Within rev-vdW-DF2, HfSnTe3S (Pm) is found to have a calculated band gap E_g of 0.00 eV.
wurtzite MgO (P63mc, hexagonal) (+1.6% uniaxial strain along [11-20], other dimensions held) was studied in GW (G0W0@PBE), where its calculated band gap E_g equals 5.49 eV. Measurements on unstrained MgO (Fm-3m) find a band gap of 7.8 eV.